First-principles data

According to G0W0 from r2SCAN, half-Heusler ScPtSb (start: r²SCAN) has a lowest direct E_g^QP (G0W0 from r2SCAN) of 1.02 eV and a lowest direct bandgap relative to the fundamental bandgap (one-shot GW from r2SCAN) of 0.23 eV. At the G0W0 from r2SCAN level, silver aluminum ditelluride (I4̄2d, no. 122) (start: r²SCAN) shows a lowest direct E_g^QP (G0W0 from r2SCAN) of 2.51 eV and a lowest direct bandgap relative to the fundamental bandgap (one-shot GW from r2SCAN) of 0.00 eV. Experimentally, it has a band gap of 2.27 eV. At the G0W0 from r2SCAN level, CH5PO3N2 (P-1) (start: r²SCAN) shows a lowest direct E_g^QP (G0W0 from r2SCAN) of 7.89 eV and a lowest direct bandgap relative to the fundamental bandgap (one-shot GW from r2SCAN) of 0.00 eV. At the G0W0 from r2SCAN level, aluminum bismuth phosphide (Al₂BiP) (I4̄2d, no. 122) (start: r²SCAN) shows a lowest direct E_g^QP (G0W0 from r2SCAN) of 1.67 eV and a lowest direct bandgap relative to the fundamental bandgap (one-shot GW from r2SCAN) of 0.00 eV. At the G0W0 from r2SCAN level, titanium tin oxide (Ti₂Sn₃O₁₀) (Cmm2, no. 35) (start: r²SCAN) shows a lowest direct E_g^QP (G0W0 from r2SCAN) of 3.88 eV and a lowest direct bandgap relative to the fundamental bandgap (one-shot GW from r2SCAN) of 0.00 eV. At the G0W0 from r2SCAN level, calcite-type aluminium orthoborate (start: r²SCAN) shows a lowest direct E_g^QP (G0W0 from r2SCAN) of 9.57 eV and a lowest direct bandgap relative to the fundamental bandgap (one-shot GW from r2SCAN) of 0.13 eV. At the G0W0 from r2SCAN level, strontium selenate (P2₁/c, no. 14) (start: r²SCAN) shows a lowest direct E_g^QP (G0W0 from r2SCAN) of 7.42 eV and a lowest direct bandgap relative to the fundamental bandgap (one-shot GW from r2SCAN) of 0.03 eV. At the G0W0 from r2SCAN level, potassium cadmium telluride (K₂CdTe₂) (Ibam, no. 72) (start: r²SCAN) shows a lowest direct E_g^QP (G0W0 from r2SCAN) of 3.38 eV and a lowest direct bandgap relative to the fundamental bandgap (one-shot GW from r2SCAN) of 0.00 eV. At the G0W0 from r2SCAN level, BiSbS₃ (Pnma, no. 62) (start: r²SCAN) shows a lowest direct E_g^QP (G0W0 from r2SCAN) of 1.69 eV and a lowest direct bandgap relative to the fundamental bandgap (one-shot GW from r2SCAN) of 0.04 eV. At the G0W0 from r2SCAN level, barium indium niobate (Fm3̄m, no. 225) (start: r²SCAN) shows a lowest direct E_g^QP (G0W0 from r2SCAN) of 5.62 eV and a lowest direct bandgap relative to the fundamental bandgap (one-shot GW from r2SCAN) of 0.06 eV. According to G0W0 from r2SCAN, brannerite-type zinc metavanadate (C2/m, no. 12) (start: r²SCAN) has a lowest direct E_g^QP (G0W0 from r2SCAN) of 4.04 eV and a lowest direct bandgap relative to the fundamental bandgap (one-shot GW from r2SCAN) of 0.02 eV. Experimentally, it has a smallest direct gap of 2.6 eV (powder, diffuse reflectance). According to G0W0 from r2SCAN, Cd₂GeS₄ (I4̄2m, no. 121) (start: r²SCAN) has a lowest direct E_g^QP (G0W0 from r2SCAN) of 3.51 eV and a lowest direct bandgap relative to the fundamental bandgap (one-shot GW from r2SCAN) of 0.11 eV.